DFT results

compound & space group & case & lab value & method & remark & result \\
\hline
Pb6SnTe7 & R-3 & Bi-for-Te substitution (next to 5 Pb and 1 Sn), sublattice concentration 1/14 & - & rVV10 & doubtful: the cells may differ in a second way, such as a distortion that only some of them made, so their differences needn't come from the stated change & theoretical maximum bandgap in the neighbourhood of the Fermi energy 0.457 eV \\
PbTe2 & Pa-3 & - & - & DSH & - & theoretical maximum bandgap in the neighbourhood of the Fermi energy 0.658 eV; theoretical gap between the highest occupied and lowest unoccupied levels 0.658 eV \\
stannite Cu2CdGeSe4 & I-42m & - & band gap = 1.29 eV (stannite, 300 K, indirect) & HISS & doubtful & theoretical maximum bandgap in the neighbourhood of the Fermi energy 1.467 eV \\
UCdO4 & Cmmm & - & - & DFT-HSE06 & - & theoretical maximum bandgap in the neighbourhood of the Fermi energy 3.888 eV; theoretical gap between the highest occupied and lowest unoccupied levels 3.888 eV \\
O6RhSr3Y & R-3c & - & - & DFT-HSE06 & - & theoretical maximum bandgap in the neighbourhood of the Fermi energy 4.122 eV; theoretical gap between the highest occupied and lowest unoccupied levels 4.122 eV \\
tetragonal zircon BiO4V & - & Y-for-vanadium substitution, sublattice concentration 1/6 & - & DD-PBE0 & - & theoretical maximum bandgap in the neighbourhood of the Fermi energy 2.436 eV; theoretical gap between the highest occupied and lowest unoccupied levels 0.000 eV \\
Pb8S3Se3Te2 & Pm & In substituting for Pb (site 1 of 8), 1 in 16 & - & DFT-HSE06 & - & theoretical maximum bandgap in the neighbourhood of the Fermi energy 0.508 eV; theoretical gap between the highest occupied and lowest unoccupied levels 0.000 eV \\
CaCuLaSSe2 & Cmcm & Bi-for-Ca substitution, sublattice concentration 1/6 & - & DFT-HSE06 & - & theoretical maximum bandgap in the neighbourhood of the Fermi energy 1.227 eV; theoretical gap between the highest occupied and lowest unoccupied levels 0.000 eV \\
Ag4Ge2Hg2PS7 & Imm2 & near pair & - & DFT-HSE06 & doubtful & theoretical maximum bandgap in the neighbourhood of the Fermi energy 0.469 eV \\
ordered Hg0.5Zn0.5C2N2S2 & P1 & neutral C on the N site, 28-atom supercell & - & r2SCAN+D4 & - & theoretical maximum bandgap in the neighbourhood of the Fermi energy 1.737 eV; theoretical gap between the highest occupied and lowest unoccupied levels 0.740 eV \\
ordered Mg0.5Cd0.25Hg0.25Se & P1 & Sb-for-Hg substitution, sublattice concentration 1/4 & - & DFT (LDA) & doubtful: the moment doesn't fit the electron count, so bands are partly filled on this k-mesh & theoretical maximum bandgap in the neighbourhood of the Fermi energy 0.884 eV; theoretical gap between the highest occupied and lowest unoccupied levels 0.000 eV \\
double perovskite Ca2FeO6Os & - & Nb-for-Os substitution, sublattice concentration 1/4 & undoped Ca2FeO6Os (P21/c): band gap = 1.2 eV & DFT-HSE06 & doubtful & theoretical maximum bandgap in the neighbourhood of the Fermi energy 2.249 eV; theoretical gap between the highest occupied and lowest unoccupied levels 2.249 eV; net spin magnetization integrated over the cell 11 μB; maximum local spin moment 4.179 μB \\
O11Sn4Sr4 & Pm & Si-for-Sn substitution (5-fold site), sublattice concentration 1/8 & - & DFT-HSE06 & - & theoretical maximum bandgap in the neighbourhood of the Fermi energy 1.814 eV; theoretical gap between the highest occupied and lowest unoccupied levels 1.814 eV \\
Mg2N2Sr & P4mm & Cu-for-Mg substitution, 8.33% Cu-doped & - & DFT-r2SCAN & - & theoretical maximum bandgap in the neighbourhood of the Fermi energy 0.924 eV; theoretical gap between the highest occupied and lowest unoccupied levels 0.269 eV \\
Y2Si2O7 & P21/m & Cd substituting for Y, 1 in 8 & - & revPBE0 & - & theoretical maximum bandgap in the neighbourhood of the Fermi energy 5.899 eV; theoretical gap between the highest occupied and lowest unoccupied levels 0.946 eV; net spin magnetization integrated over the cell 1 μB; maximum local spin moment 0.423 μB \\
Ga5AlSb6 & Pmm2 & In substituting for Al, 1 in 4 & - & B1WC & - & theoretical maximum bandgap in the neighbourhood of the Fermi energy 0.934 eV; theoretical gap between the highest occupied and lowest unoccupied levels 0.934 eV \\
HfZrN2O & I4mm & neutral H interstitial, 25-atom cell & - & rev-vdW-DF2 & - & theoretical maximum bandgap in the neighbourhood of the Fermi energy 1.924 eV; theoretical gap between the highest occupied and lowest unoccupied levels 0.000 eV \\
Cd6S2Se3Te & Cm & As-for-Se substitution (site 2 of 3), sublattice concentration 1/9 & - & DFT-HSE06 & - & theoretical maximum bandgap in the neighbourhood of the Fermi energy 1.093 eV; theoretical gap between the highest occupied and lowest unoccupied levels 0.000 eV \\
LaO6SbZr & P312 & N-for-O substitution, 5.56% N-doped & - & DFT-HSE06 & - & theoretical maximum bandgap in the neighbourhood of the Fermi energy 2.695 eV; theoretical gap between the highest occupied and lowest unoccupied levels 2.695 eV; net spin magnetization integrated over the cell 1 μB; maximum local spin moment 0.723 μB \\
Al4As5In3P2 & P1 & Si-for-P substitution (site 2 of 2), sublattice concentration 1/4 & - & TM & - & theoretical maximum bandgap in the neighbourhood of the Fermi energy 1.045 eV; theoretical gap between the highest occupied and lowest unoccupied levels 0.000 eV \\
wurtzite ZnS & P63mc & V substituting for Zn, 1 in 24 & undoped ZnS (2H, P63mc): band gap = 3.91 eV (2 K, gap at Gamma) & DFT (LDA) & doubtful & theoretical maximum bandgap in the neighbourhood of the Fermi energy 1.394 eV \\
ordered Ba0.2Ca0.8Te & C2/m & neutral vacancy on the Ca sublattice (site 2 of 2), 30-atom supercell & - & DFT-HSE06 & - & theoretical maximum bandgap in the neighbourhood of the Fermi energy 2.050 eV; net spin magnetization integrated over the cell 2 μB; maximum local spin moment 0.185 μB \\
ordered AlP0.25As0.75 & Pm & - & - & DFT-HSE06 & - & theoretical maximum bandgap in the neighbourhood of the Fermi energy 2.343 eV; theoretical gap between the highest occupied and lowest unoccupied levels 2.343 eV \\
CsRbTe & F-43m & - & - & r2SCAN0 & - & theoretical maximum bandgap in the neighbourhood of the Fermi energy 3.406 eV; theoretical gap between the highest occupied and lowest unoccupied levels 3.406 eV \\